First-principles data

According to PBEsol, rhombohedral CaLa2FeO6 (R-3, rhombohedral) (+1% uniaxial strain along [0001], other dimensions held) has a largest on-site spin moment of 1.734 μ_B, an E_strain of 0.737 meV atom⁻¹ and a uniaxial stress (+ tensile, − compressive) of 2.191 GPa. According to PBEsol, orthorhombic AgFeF4 (Cmmm, orthorhombic) (-1.5% uniaxial strain along [100]) has a largest on-site spin moment of 3.956 μ_B, an E_strain of 1.190 meV atom⁻¹ and a uniaxial stress (+ tensile, − compressive) of -1.647 GPa. At the r2SCAN level, cubic SrPbCrNbO6 (F-43m, cubic) shows a largest on-site spin moment of 2.729 μ_B. At the PBE+U level, rhombohedral Rb2Pd3CrO6 (R-3m, rhombohedral) shows a largest on-site spin moment of 2.930 μ_B. At the PBE+U level, cubic Rb4Ni3ZnF12 (Im-3m, cubic) shows a largest on-site spin moment of 1.840 μ_B. According to r2SCAN, orthorhombic Cd4Mn2O7 (Cmce, orthorhombic) has a largest on-site spin moment of 3.620 μ_B. At the TPSS level, monoclinic MnGeS2 (C2/m, monoclinic) (on the lattice of MnSnS2) shows a largest on-site spin moment of 4.319 μ_B. According to RPBE, tetragonal Pb2MnHgO4 (P4/mmm, tetragonal) (at 7.5 GPa) has a largest on-site spin moment of 2.455 μ_B. At the PBEsol level, perovskite TiFeO3 (+2% biaxial strain in the (100) plane) (remark: not the ground state) shows a largest on-site spin moment of 3.580 μ_B, an E_strain of 6.188 meV atom⁻¹ and a mean in-plane stress σ∥ (positive = tensile) of 5.316 GPa. In the lab, unstrained TiFeO3 (ilmenite, R-3) shows an ordered moment of 4 μB (for Fe). According to r2SCAN, rhombohedral ScSbNi2O6 (R3, rhombohedral) has a largest on-site spin moment of 1.650 μ_B. In the lab, it shows an ordered moment of 1.72 μB (for Ni, 4 K, neutron powder diffraction). According to PBE, tetragonal Ni2Cu2N (P4/mmm, tetragonal) (+0.8% uniaxial strain along [110]) has a largest on-site spin moment of 0.266 μ_B. At the PBE level, inverse Heusler Mn2CoAl (F-43m) (remark: doubtful) shows a largest on-site spin moment of 2.641 μ_B.